Simulation summary

Mg2CaSn2S5 (I4/mmm)
functional: SevenNet-0 (machine-learned potential)
Voigt–Reuss–Hill shear modulus: 18.03 GPa
VRH Young's modulus: 48.88 GPa
C11: 87.72 GPa
C12: 47.31 GPa
C13: 34.81 GPa
C33: 97.47 GPa

calcite-type CoCO3, non-spin-polarized
functional: PBE
mean atomic volume: 8.7 Å³ per atom
lab value: CoCO3 (R-3c): volume = 9.39 Å³/atom (diffraction)

ZrSSe, two-dimensional structure, keeping the MoSSe lattice
functional: r2SCAN
remark: doubtful
work function: 5.62 eV

PbGe9 (Imm2)
functional: PBEsol
average DOS within approximately ±0.2 eV of the Fermi level: 0.066 states/eV per atom